According to revPBE+D3, Cs2ZnGe3Se8 [P212121, No. 19] has an atomic volume of 29 Å^3/atom. In the lab, Cs2ZnGe3Se8 (P212121) shows a volume of 30.14 Å³/atom (293 K, diffraction).

According to r²SCAN0, Cs2Ba3(P2O7)2 [P212121, No. 19] has a computed energy gap of 7.7 eV.

According to r²SCAN, dolomite (calcium magnesium carbonate) has a lattice constant a of 4.813 angstrom and a cell parameter along the c axis of 15.980 angstrom. As measured, it has a = 4.811, c = 16.047 Å (diffraction).

According to PBE0, thorium dioxide (ThO2) [Fm-3m, No. 225] has a lattice constant a of 5.583 angstrom. As measured, it has a = 5.597 Å (cubic).

According to PBEsol-1/2, rocksalt potassium iodide (cell and ions relaxed in r2SCAN+rVV10) has a computed energy gap of 6.0 eV. When it is measured, the band gap is 6.3 eV (direct).

At the vdW-DF3-opt2 level, orthorhombic Ni4B3 shows an atomic volume of 8 Å^3/atom. Measurements on Ni4B3 (Pnma) find a volume of 8.36 Å³/atom (diffraction).

At the revPBE+D3 level, rock-salt LaS [Fm-3m] (remark: the same as its TO mode, since it is a metal in this method) shows a LO phonon frequency at Γ of 273 cm-1.

At the r²SCAN+rVV10 level, wurtz-stannite copper zinc silicon sulfide shows a cohesion energy of 4.06 eV per atom.

According to GGA-PBEsol, AlTi4N3 MAX phase has an atomic volume of 11 Å^3/atom. In experiments on it, the volume is 11.33 Å³/atom (diffraction).

According to revPBE, delta-titanium hydride [Fm-3m, No. 225] has a total magnetic moment per atom of 0.0 Bohr magnetons per atom.

According to rev-vdW-DF2, cesium tetrachlorocuprate (Cs2CuCl4) [Pnma, No. 62] has a lattice constant a of 9.727 angstrom, a b-axis length of 7.529 angstrom and a cell parameter along the c axis of 12.236 angstrom. In the lab, Cs2CuCl4 (Pnma) shows a = 9.65, b = 7.48, c = 12.35 Å (orthorhombic, 0.3 K, Pnma setting, quoted from earlier diffraction work, on the paper's own axes).

At the r²SCAN+D4 level, potassium tetrasilicate (K2Si4O9) [P63/m, No. 176] shows an atomic volume of 12 Å^3/atom. In the lab, K2Si4O9 (P63/m) shows a volume of 12.00 Å³/atom (diffraction).

According to revPBE, NaYbS2 [R-3m, No. 166] has an atomic volume of 23 Å^3/atom. Experimentally, it has a volume of 21.68 Å³/atom (293 K, diffraction).

At the r²SCAN level, half-Heusler HfPdSn shows a cohesion energy of 5.36 eV per atom.

According to RPA, L12 PdAu3 (r2SCAN-optimized structure) has a cohesion energy of 3.43 eV per atom.

According to optB88-vdW, perovskite strontium germanate has an elastic stiffness constant C33 of 295 GPa, an elastic stiffness constant C44 of 145 GPa and an elastic stiffness constant C66 of 145 GPa.

At the rVV10 level, tetragonal CsO2 [I4/mmm] shows a computed energy gap of 0.0 eV.

At the GGA-PBE level, gadolinium monosilicide (GdSi) [Pnma, No. 62] shows an atomic volume of 22 Å^3/atom. When it is measured, the volume is 22.12 Å³/atom (diffraction).

According to PBE0, monoclinic WO3 [P21/c] has an atomic volume of 14 Å^3/atom. In the lab, it shows a volume of 13.24 Å³/atom (diffraction).

At the LC-ωPBE level, α-cesium antimony chloride [P321, No. 150] (cell and ions relaxed in r2SCAN+rVV10) shows a computed minimum vertical gap between the valence and conduction bands of 7.38 eV. In the lab, Cs3Sb2Cl9 (orthorhombic beta phase, Pnma) shows an optical gap of 2.86 eV (UV-vis absorption).

At the MS2 level, Cs3Cu2I5 [Pnma, No. 62] shows an atomic volume of 43 Å^3/atom. In experiments on it, the volume is 42.57 Å³/atom (diffraction).

At the r²SCAN+rVV10 level, erbium orthovanadate (ErVO4) [I41/amd, No. 141] shows a B0 of 156 GPa. In experiments on ErVO4 (I41/amd), the bulk modulus is 136 GPa (from Brillouin-scattering elastic constants).

At the r²SCAN level, manganese metasilicate (MnSiO3) [P21/c, No. 14] shows a cohesion energy of 5.88 eV per atom.

At the rVV10 level, hcp thulium [P63/mmc, No. 194] shows a lattice constant a of 3.557 angstrom and a cell parameter along the c axis of 5.536 angstrom. In experiments on Tm (P63/mmc), a = 3.537, c = 5.562 Å (hcp, 293 K).